Calculated properties

Formula; Symmetry; System; Theory; Remark; Result; lab value
Na2IrBr6; Fm-3m; -; PBEsol; -; calculated energy band gap 0.00 eV; -
germanium(IV) fluoride (GeF4); C2/c; -; rVV10; -; volume per atom 14.3 Å³ per atom; GeF4 (I-43m): volume 16.50 Å³/atom (diffraction)
Cs2HI; P4/mbm; (001)-plane biaxial strain: -0.5%; PBEsol; -; softest optical mode frequency at q = 0 (negative if unstable) -27.15 cm-1; -
Rh2NiAg3; C2/m; -; r²SCAN; -; "crystal density 10.82 g cm⁻³; average nearest-neighbor distance 2.703 angstrom; unit-cell edge length a 9.460 angstrom; b-axis length 2.746 angstrom; lattice constant c 7.749 angstrom; lattice parameter β (conventional cell) 116.3 °"; -
monteponite (cadmium(II) oxide); -; (001)-plane biaxial strain: -1%; r²SCAN; -; volume per atom 12.9 Å³ per atom; unstrained CdO (Fm-3m): volume 12.95 Å³/atom (diffraction)
MgHgZn2Te4; Amm2; -; r²SCAN; -; hole effective mass m_h* harmonically averaged over directions 0.181 m_e; -
CsRb2Au3Sb2; R-3m; -; PET-OMat-S (machine-learned potential); -; formation energy -0.49 eV/atom; -
Ca2Fe2Ge2C; C2/m; -; PET-OMat-S (machine-learned potential); without LO-TO splitting; highest phonon wavenumber at q = 0 (without LO–TO splitting) 838 cm-1; -
HfLi4Zn; F-43m; -; SOGGA; -; formation energy 0.26 eV/atom; -
ferric arsenate (FeAsO4); I4_1/a; at 6 GPa; HSE06; -; magnetic moment per atom 0.83 μB/atom; -
NbAl8; I4/mmm; -; PET-OMat-S (machine-learned potential); -; formation energy -0.08 eV/atom; -
AlB2-type tantalum diboride; -; -; WC; -; "average DOS within approximately ±0.2 eV of the Fermi level 0.325 states/eV per atom; ⟨v_F⟩ 8.912 10⁵ m/s"; -
NiCo2TiO6; R3; -; PBEsol+U; -; maximum spin magnetic moment on a single atom 2.184 Bohr magnetons; -
chalcopyrite copper gallium disulfide; -; uniaxial strain ∥ [100]: +1.5%, transverse dimensions constant; PBEsol; -; electron effective mass m* 0.12 m_e; unstrained CuGaS2 (I-42d): electron mass 0.13 m_e (phase-shift-difference)
W4S7Te; P3m1; -; LDA; doubtful: the gap is so narrow that the bands may be inverted; electron effective mass m* 0.45 m_e; -
Sn2BiScSe2S3; Cm; (001)-plane biaxial strain: +3.6%; PET-OMat-S (machine-learned potential); -; "strain-induced change in total energy 17.72 meV atom⁻¹; ⟨σ_∥⟩ (tension positive) 2.666 GPa"; -